| Formula | Space group | System | Functional | Remark | Result | experimental value |
|---|---|---|---|---|---|---|
| tetragonal Al3Co2Ni | P4/mmm, #123 | on the lattice of Co2PtAl3 | MACE-MPA-0 (machine-learned potential) | doubtful: it relaxed to a cell whose proportions differ from the given one's by over 8%; without LO-TO splitting | top optical phonon 288 cm-1 | - |
| tetragonal Ir2NiTa | P4/mmm, #123 | - | PET-OMat-S (machine-learned potential) | - | lowest optical phonon at the zone centre (negative if imaginary) 114.0 cm⁻¹ | - |
| CrTiCN | R3m | at 7.5 GPa | DFT-HSE06 | without LO-TO splitting | top optical phonon 737 cm-1 | - |
| monoclinic CdO4Zn | P21/c, #14 | - | WC | doubtful: it includes the strain energy of another functional's geometry | energy of mixing from ZnO2 and CdO2 in the Pa-3 structure 26.35 meV/atom | - |
| orthorhombic Ag4AlGa3Zr4 | Imm2, #44 | - | DFT-PBEsol | doubtful: it relaxed to a cell whose proportions differ from the given one's by over 8% | energy of formation -0.4 eV/atom | - |
| cubic Cu4NbPt | F-43m, #216 | - | DFT-r2SCAN | - | volume 13 Å³/atom | - |
| Mg2HgZnSe4 | R3m | - | DFT-PBEsol | - | hole mass (harmonic mean over directions) 0.218 m_e; shear modulus (Hill average) 16.18 GPa; Young's modulus (Hill average) 43.93 GPa; elastic constant C11 77.67 GPa; elastic constant C12 39.75 GPa | - |
| orthorhombic Cs2O5P2S | Imm2, #44 | - | MACE-MPA-0+D3(BJ) (machine-learned potential) | - | energy of formation -2.1 eV/atom | - |
| monoclinic PtSSe | C2/m, #12 | +2.4% biaxial strain in the (100) plane, other dimensions held | r2SCAN+D3(BJ) | - | energy relative to the unstrained cell 15.66 meV/atom; mean in-plane stress, positive in tension 4.719 GPa | - |
| tetragonal Ba4Ge4MgZn3 | I-42m, #121 | - | PBEsol+SOC | - | density of states within about 0.4 eV of the Fermi level 0.220 states/eV per atom | - |
| In4Ga3N2As5 | R3m | - | DFT-r2SCAN | - | density of states within about 0.4 eV of the Fermi level 0.122 states/eV per atom | - |
| orthorhombic BeCdSe2 | Pmn21, #31 | - | r2SCAN+D3(BJ)-ATM | - | mean electron mass 0.19 m_e | - |
| monoclinic Al2Mo3TaTi2 | C2, #5 | - | optB88-vdW | - | density of states within about 0.2 eV of the Fermi level 1.158 states/eV per atom | - |
| tetragonal AgEuSn3 | I4mm, #107 | - | PBEsol+U | - | volume 27 Å³/atom | - |
| rhombohedral Cd3SnTe4 | R-3m, #166 | - | DFT-PBEsol | - | volume 28 Å³/atom | - |
| rhombohedral CCu2Ti2 | R-3m, #166 | - | HSE12s+SOC | - | calculated band gap 0.0 eV | - |
| K3HCl2 | P-3m1 | - | DFT-PBEsol | - | static permittivity 6 | - |
| orthorhombic AlRu3Ti4 | Pmmm, #47 | - | DFT-r2SCAN | - | density of states within about 0.2 eV of the Fermi level 0.431 states/eV per atom | - |
| tetragonal barium tritelluride | P-421m, #113 | - | DFT (LDA) | - | volume 32 Å³/atom | - |
| tetragonal CdCsP | P4/nmm, #129 | - | DFT-r2SCAN | doubtful | hole mass (harmonic mean over directions) 0.550 m_e | - |
| LiNbPtZn | F-43m | - | DFT-HSE06 | - | calculated smallest direct gap 1.318 eV | - |
| rhombohedral BCl2O3RbZn2 | R32, #155 | at 1.5 GPa | DD-RSH-CAM+SOC | - | calculated band gap 8.6 eV | BCl2O3RbZn2 (R32) at ambient pressure: optical gap = 6.26 eV (UV absorption) |
| hexagonal BK3O3 | P63/m, #176 | on the lattice of Tl3BO3 | DFT-PBEsol | - | static permittivity 4 | - |
| trigonal Mg6S5Te | P31m, #157 | - | PET-OMat-S (machine-learned potential) | - | volume 25 Å³/atom | - |